First-principles data

According to DFT (PBEsol), CaF2-type cobalt disilicide (under biaxial strain of -0.75% in the (001) plane) has a volume of 12.4 A^3/atom. As measured, unstrained CoSi2 (Fm-3m) has a volume of 12.87 Å³/atom (diffraction).